First-principles data

At the DFT-r2SCAN level, CuAl (P4/mmm, No. 123) ((001) plane strained biaxially by +1.5%) shows a density of electronic states g(E) within roughly 0.2 eV on either side of the Fermi level of 0.287 states/eV per atom, an average v_F of 9.182 10⁵ m/s and an average in-plane stress (σ_xx + σ_yy)/2 (tensile > 0) of 1.637 GPa.
At the DFT (LDA) level, HgZn2PSb (P4mm) shows a lowest zone-center optical phonon frequency (negative if imaginary) of 22.14 1/cm.
At the PET-MAD-S 1.6 (machine-learned potential) level, Sn3As4 (P6_3/m, No. 176) shows a volume of 33 A^3/atom.
At the DFT-PBEsol level, Rh2O3 (R-3c) (+3% biaxial strain in the (0001) plane, other dimensions held) shows a hole eff. mass (directional harmonic avg.) of 1.928 mₑ, an energy relative to the unstrained structure of 32.30 meV per atom and an average in-plane stress (σ_xx + σ_yy)/2 (tensile > 0) of 15.28 GPa.
According to DFT (LDA), a 2D form of GaInS2 has a mean in-plane stiffness (2D Young's modulus) of 70.97 N/m.
At the rVV10 level, SnHfS2Se2 (P3m1, No. 156) (under uniaxial strain of -2.25% in the [11-20] direction) shows a computed E_g (direct) of 1.152 eV.
According to GFN1-xTB (tight binding), Al2InP3 (Pmm2, No. 25) (under uniaxial strain of +3% in the [010] direction) has an energy relative to the unstrained structure of 5.235 meV per atom and a σ (uniaxial, tension positive) of 2.440 GPa.
According to DFT-PBEsol, AgCu2Cl3 (I-4m2) has a formation energy from the elements of -0.4 eV per atom.
At the rev-vdW-DF2 level, Sn2ReMoSe8 (P3m1, No. 156) shows a density of electronic states g(E) within roughly 0.4 eV on either side of the Fermi level of 0.427 states/eV per atom.
According to PBE+D3(BJ), SnPt2S6 (P-31m) has a hole eff. mass (directional harmonic avg.) of 0.742 mₑ, a shear modulus (VRH average) of 23.39 GPa, a Hill-averaged Young's modulus of 59.00 GPa, a single-crystal elastic constant C11 of 162.9 GPa and a single-crystal elastic constant C12 of 44.79 GPa.
At the rev-vdW-DF2 level, In2TeSe (P4/mmm, No. 123) (1.5 GPa) (remark: doubtful: the k-mesh, or the interpolation on it, may be too coarse) shows a density of electronic states g(E) within roughly 0.2 eV on either side of the Fermi level of 0.493 states/eV per atom and an average v_F of 6.872 10⁵ m/s.
At the SevenNet-l3i5 (machine-learned potential) level, wurtzite AlN (P63mc) shows a volume of 11 A^3/atom. Experiment gives AlN (P63mc) a volume of 10.43 Å³/atom (diffraction).